Calculated properties

Task: estimate the HSE06+D3 result for C4H3N3 (space group Pc) ([001] axis strained uniaxially by +4.5%).
Answer: lattice parameter a 5.572 Å, cell length c 10.60 Å, mass density 1.399 g/cm³, mean nearest-neighbor separation 1.136 Å, smallest first-neighbour distance of hydrogen 1.022 Å and maximum first-shell bond length around hydrogen 1.078 Å
In experiments on C4H3N3 (Pc), a = 5.723, b = 3.696, c = 10.244 Å (158 K, on the paper's own axes).

Task: estimate the HSE06 result for CZGSe (space group I-4).
Answer: lattice parameter a 5.639 Å, cell length c 11.12 Å, mass density 5.455 g/cm³ and mean nearest-neighbor separation 2.410 Å
Experiment gives it a = 5.61 Å (X-ray diffraction). Experiment gives Cu2ZnGeSe4 (tetragonal) a density of 5.52 g/cm³ (calculated from X-ray cell).

Task: estimate the r2SCAN result for CrO12W3 (space group Cm) (remark: doubtful: the cells may differ in a second way, such as a distortion that only some of them made, so their differences needn't come from the stated change).
Answer: lattice parameter a 10.67 Å, b-axis lattice constant 10.71 Å, cell length c 3.843 Å and maximum first-shell bond length around oxygen 2.061 Å

Q: What does PBEsol give for ClLiO4 (space group P4_2/nmc) (remark: doubtful)?
A: The lattice parameter a is 5.794 Å and the mean distance d_avg of the 12 nearest atoms from the Li site is 2.858 Å.

Task: estimate the HSE06 result for wurtzite-derived beryllium silicon nitride (biaxially strained by -1% in the (010) plane).
Answer: lattice parameter a 4.912 Å, b-axis lattice constant 5.755 Å, cell length c 4.613 Å, mass density 3.317 g/cm³, mean nearest-neighbor separation 1.731 Å and smallest first-neighbour distance of silicon 1.723 Å
In the lab, BeSiN2 (Pna21) shows a = 2.869, c = 4.668 Å (mean value; basic cell, superstructure ignored, on the paper's own axes). In the lab, unstrained BeSiN2 (Pna21) shows a density of 3.24 g/cm³ (298 K, X-ray).

Q: What does r2SCAN give for HfV3Pb2C2 (space group P3m1)?
A: The lattice parameter a is 3.243 Å, the cell length c is 13.37 Å, the mass density is 10.50 g/cm³ and the mean nearest-neighbor separation is 2.318 Å.

Task: estimate the PBEsol result for FeGeMn (space group P6_3/mmc) (pressure: 6 GPa).
Answer: lattice parameter a 4.011 Å, cell length c 4.898 Å, mass density 8.925 g/cm³, mean nearest-neighbor separation 2.360 Å, smallest first-neighbour distance of iron 2.316 Å and maximum first-shell bond length around iron 2.620 Å
Measurements on FeGeMn (NiAs type, P63/mmc) at ambient pressure find a = 4.1 Å.

Q: What does r2SCAN give for Si4TaTi (space group P2/c)?
A: The lattice parameter a is 4.785 Å, the b-axis lattice constant is 8.293 Å, the cell length c is 4.917 Å, the mass density is 6.654 g/cm³, the mean nearest-neighbor separation is 2.533 Å and the lattice angle β of the conventional cell is 119.2 degrees.

Q: What does PBEsol give for Sn3SeTe2 (space group P-3m1) (P-3m1 order with 33% unlike pairs)?
A: The lattice parameter a is 4.355 Å, the cell length c is 10.66 Å, the mass density is 6.543 g/cm³ and the mean nearest-neighbor separation is 3.058 Å.

Q: What does r2SCAN give for Ge3Si4C3 (space group R3m) (at 4.5 GPa)?
A: The lattice parameter a is 3.384 Å, the cell length c is 43.73 Å, the mass density is 4.208 g/cm³, the mean nearest-neighbor separation is 1.974 Å, the smallest first-neighbour distance of germanium is 2.058 Å and the maximum first-shell bond length around germanium is 2.385 Å.

Q: What does r2SCAN give for plutonium (space group Fddd) (biaxially strained by +3.6% in the (010) plane) (remark: doubtful)?
A: The lattice parameter a is 3.744 Å and the cell length c is 7.110 Å.

Task: estimate the r2SCAN+D3(BJ) result for copper metasilicate (space group Pmma) (biaxially strained by -1.6% in the (001) plane) (remark: not the ground state).
Answer: lattice parameter a 8.473 Å, b-axis lattice constant 2.787 Å, cell length c 4.696 Å, mass density 4.183 g/cm³, mean nearest-neighbor separation 1.682 Å and smallest first-neighbour distance of silicon 1.616 Å
When CuSiO3 (orthorhombic, CuGeO3 type, Pmma) is measured, a = 8.774, b = 2.833, c = 4.636 Å (powder, standard setting, X-ray diffraction, on the paper's own axes).

Q: What does r2SCAN give for Al2N2Ti3V (space group P-3m1)?
A: The lattice parameter a is 2.953 Å, the cell length c is 26.92 Å, the mass density is 4.518 g/cm³ and the mean nearest-neighbor separation is 2.235 Å.

Task: estimate the r2SCAN+D3(BJ) result for TaPtS4 (space group P2/m) (at 2 GPa).
Answer: lattice parameter a 5.465 Å, b-axis lattice constant 3.488 Å, cell length c 5.966 Å, mass density 7.363 g/cm³, mean nearest-neighbor separation 2.415 Å and smallest first-neighbour distance of platinum 2.410 Å

Q: What does r2SCAN give for tungsten mononitride (space group P6_3mc) (biaxially strained by +0.8% in the (0001) plane)?
A: The lattice parameter a is 5.774 Å, the cell length c is 5.718 Å, the mass density is 15.92 g/cm³, the mean nearest-neighbor separation is 2.172 Å, the smallest first-neighbour distance of nitrogen is 2.155 Å and the maximum first-shell bond length around nitrogen is 2.239 Å.
Experimentally, unstrained WN (phase not stated) has a density of 15.94 g/cm³.

Q: What does rVV10 give for C46H44N6O2 (space group P-1)?
A: The lattice parameter a is 10.09 Å, the b-axis lattice constant is 10.15 Å, the cell length c is 10.39 Å, the mass density is 1.325 g/cm³ and the mean nearest-neighbor separation is 1.145 Å.
In the lab, it shows a = 10.136, b = 10.2, c = 10.494 Å (single crystal, 100 K, single-crystal X-ray diffraction, on the paper's own axes).